With LDA, we obtain for CuZn₂ScSe₄ [I4̄2m] a lowest optical phonon at the zone centre (negative if imaginary) of 64.24 cm⁻¹.
Calculations on ZnTe [F-43m] with GW (G₀W₀@PBE) yield a calculated band gap of 2.28 eV. When it is measured, the band gap is 2.26 eV (bulk).
With GW (G₀W₀@LDA), we obtain for rock-salt BaS [Fm-3m] a calculated smallest direct gap of 3.623 eV. Experiment gives BaS (Fm-3m) a smallest direct gap of 3.94 eV (NaCl type, single crystal, 2 K, direct gap at X point).
Calculations on Ni₃Au [Fm3̄m] with LDA yield a net magnetic moment of 0.33 μB/atom. When Ni0.75Au0.25 (alloy, Fm-3m) is measured, the saturation moment per atom is 0.32 μB (quenched solid solution, from saturation magnetisation extrapolated to 0 K).
Calculations on TaNb₃N₄ [C2/m] with PBE yield a density of states within about 0.2 eV of the Fermi level of 0.426 states/eV per atom.
Calculations on InAlNSb [P3m1] (uniaxially strained by +2% along [0001], zero transverse strain) with PBE (remark: without LO-TO splitting) yield a highest zone-center phonon frequency of 628 cm-1.
With PBEsol, we obtain for NaNbS₃ [R3c] a calculated band gap of 0.75 eV.
With PBE, we obtain for wurtzite InN [P63mc] (remark: doubtful) a shear modulus (Hill average) of 52.94 GPa, a Young's modulus (Hill average) of 138.8 GPa, an elastic constant C11 of 199.8 GPa, an elastic constant C12 of 93.95 GPa, an elastic constant C13 of 76.40 GPa and an elastic constant C33 of 208.2 GPa. When it is measured, the C12 is 104 GPa (298 K). When InN (P63mc) is measured, the C11 is 225 GPa (film, grazing-incidence inelastic x-ray scattering), the C13 is 108 GPa (film, grazing-incidence inelastic x-ray scattering) and the C33 is 265 GPa (film, grazing-incidence inelastic x-ray scattering).
Calculations on ZrAl3-type Pd₃In [I4/mmm] (relaxed from I4/mmm polymorph 1) with revPBE yield a formation energy of -0.45 eV/atom.
Calculations on ZnSiO₃ [Pnma] with PBE yield a calculated band gap of 3.89 eV.
With PBE, we obtain for GaAlBi2 [P3m1] (-2.4% uniaxial strain along [0001]) a volume of 33.4 Å³/atom.
Calculations on a sheet of Bi2InSb3Te9 with r2SCAN+rVV10 yield a calculated band gap of 0.63 eV.